[PBEsol] monoclinic Hf₃CN₂ (#10): ΔHf = -1.71 eV per atom
[r2SCAN] tetragonal ScP₂S₄I (#123), under 4.5 GPa: density of states within about 0.2 eV of the Fermi energy = 0.243 states/eV per atom
[PBEsol] triclinic NiTa₂O₆ (nickel tantalate) (#2), (001) plane strained biaxially by -2%: largest atomic spin magnetic moment = 1.503 Bohr magnetons, elastic strain energy = 5.464 meV per atom, direction-averaged in-plane stress σip (positive for tension) = -3.649 GPa [lab value: unstrained NiTa2O6 (P42/mnm): ordered moment = 1.6 μB (for Ni, 1.5 K, neutron powder diffraction)]
[HSE06@PBE] rock-salt ZnO (Fm-3m), +3% shear strain between [110] and [001]: theoretical energy gap = 2.40 eV [lab value: unstrained ZnO (phase not stated): band gap = 3.35 eV (bulk, listed as optical band gap)]
[r2SCAN+rVV10] Sb2SSeTe (R3m): electron band mass = 0.79 m_e
[PET-OMat-S (machine-learned potential)] monoclinic Sn₂C₃Si₃ (#6): ΔHf = 0.69 eV per atom
[MACE-MPA-0 (machine-learned potential)] orthorhombic Nb₃TiO₈ (#65), under uniaxial strain of -3% in the [010] direction: cell volume per atom = 11.7 Å3/atom
[MACE-MPA-0 (machine-learned potential)] SnSi3O8 (Immm): G_VRH = 150.3 GPa, Hill-averaged Young's modulus = 375.1 GPa, isotropic Poisson ratio (VRH) = 0.248, polycrystalline P-wave velocity = 9.494 km/s, transverse sound velocity vt of the polycrystalline aggregate = 5.496 km/s, Debye temperature from elastic constants = 866.6 K
[PBEsol] rhombohedral GaAlAsSb (#160), +3% biaxial (0001) strain at constant perpendicular cell length: elastic strain energy = 19.95 meV per atom, direction-averaged in-plane stress σip (positive for tension) = 3.942 GPa
[rev-vdW-DF2] MoBiF (P-6m2), on the lattice of MoSbF: magnetic moment per atom = 0.35 μB per atom
[PBE+U] orthorhombic AgNiSnO₄ (#74): magnetic moment per atom = 0.14 μB per atom
[PBEsol] cubic AgCu₂Ge (#216), under 6 GPa: density of states within about 0.2 eV of the Fermi energy = 0.220 states/eV per atom, average Fermi velocity = 10.51 10⁵ m/s
[SevenNet-l3i5+D3(BJ) (machine-learned potential)] rhombohedral AlInGa₂S₆ (#146): cell volume per atom = 18.9 Å3/atom
[PBE] trigonal K₃S₂O (#143), (0001) plane strained biaxially by -1.6%: a = 8.123 angstrom, lattice constant c = 5.603 angstrom, density ρ = 2.048 g/cm^3, average nearest-neighbor distance = 2.297 angstrom, minimum distance from K to its nearest neighbors = 2.688 angstrom, maximum distance from K to its first-shell neighbors = 2.798 angstrom
[HSE06+D3(BJ)] Ga4PAs3 (Cm): theoretical energy gap = 1.35 eV [lab value: Ga4PAs3 (alloy, F-43m): band gap = 1.72 eV (film, photoluminescence)]
[revPBE] Cu3O2Se (P-6m2), at 5 GPa: theoretical energy gap = 0.00 eV